Computed values

AlxGa1−xN (x = 0.9375)/GaN heterostructure, pseudomorphic on GaN(0001); HSE06+SOC (remark: this method failed a lab check: barrier for holes); barrier height for holes going from Al0.9375Ga0.0625N to GaN -0.493 eV
R-3m PtCoO2(0001) on R-3c Al2O3(0001); r2SCAN+rVV10 (remark: this method failed a lab check: work of separation); ideal work of separation (W_sep) 2.26 J/m2
V3Sn(110) [Pm-3n] deposited on BAs(110) [F-43m]; r2SCAN+rVV10 (remark: this method failed a lab check: work of separation); ideal work of separation (W_sep) 4.45 J/m2
BaWO4(101) [I41/a]/Sb2Te3(0001) [R-3m] heterointerface; r2SCAN+rVV10 with HSE06 band edges; barrier height for holes going from BaWO4 to Sb2Te3 -2.37 eV; barrier height for electrons going from Sb2Te3 to BaWO4 3.64 eV
Ni4Fe5 (I4/mmm, tetragonal); r2SCAN meta-GGA; G 66 GPa; Young modulus 177 GPa
film of NiAl(110) on Sr2TiO4(001); r2SCAN+rVV10 with HSE06 band edges; Schottky barrier height for electrons 0.0705 eV
Nb3B4(001) [Immm] contact on AlN(11-20) [P63mc], fit 2; r2SCAN+rVV10 with HSE06 band edges (remark: this method failed a lab check: a barrier's change between two metals on one substrate); Schottky barrier height for electrons 2.42 eV; Schottky barrier height for holes 3.23 eV
PbSe(110) [Fm-3m]/Y2O3(110) [Ia-3] heterointerface; r2SCAN+rVV10 with HSE06 band edges; barrier height for holes going from PbSe to Y2O3 2.52 eV; barrier height for electrons going from Y2O3 to PbSe -2.85 eV
1L PdSe2 on a Pt(111) electrode; r2SCAN+rVV10 with HSE06 band edges (remark: the sheet didn't stay whole; this method failed a lab check: a barrier's change between two contacts, against spectra); Schottky barrier height for electrons 1.03 eV; Schottky barrier height for holes 1.22 eV
LaN(100) [Fm-3m] deposited on MgO(100) [Fm-3m]; r2SCAN+rVV10; ideal work of separation (W_sep) 0.530 J/m2; shortest interatomic distance across the interface 2.61 Å; interface dipole Δ 0.0284 eV
Cu2MgSiS4(010) [Pmn21] deposited on Ge4As2Te7(0001) [R-3m]; r2SCAN+rVV10; ideal work of separation (W_sep) 0.273 J/m2; shortest interatomic distance across the interface 3.51 Å; interface dipole Δ 0.0116 eV
Cu3Au(111) [Pm-3m] deposited on Al2O3(01-12) [R-3c]; r2SCAN+rVV10; shortest interatomic distance across the interface 2.09 Å; interface dipole Δ 0.921 eV
In2Au (Fm-3m, cubic); r2SCAN meta-GGA; volume per atom 23.6 Å^3/atom [experiment: volume = 22.91 Å³/atom (diffraction)]
monolayer MoSe2 on HfTe2; r2SCAN+rVV10; work per unit area to rigidly separate the interface 0.266 J/m2; sheet-to-surface distance 3.59 Å; work function Φ of the contact 4.88 eV; change in E_vac after adding the 2D layer -0.0186 eV
Al5C3N(0001) [P63/mmc] deposited on MoSe2(0001) [P63/mmc]; r2SCAN+rVV10; ideal work of separation (W_sep) 0.582 J/m2; shortest interatomic distance across the interface 2.82 Å; interface dipole Δ -0.150 eV
bilayer with Sb2Te3 on top of MoS2; r2SCAN+rVV10; interlayer adhesion energy 16.0 meV/Å^2; separation between the two sheets 3.50 Å; interface dipole Δ -0.124 eV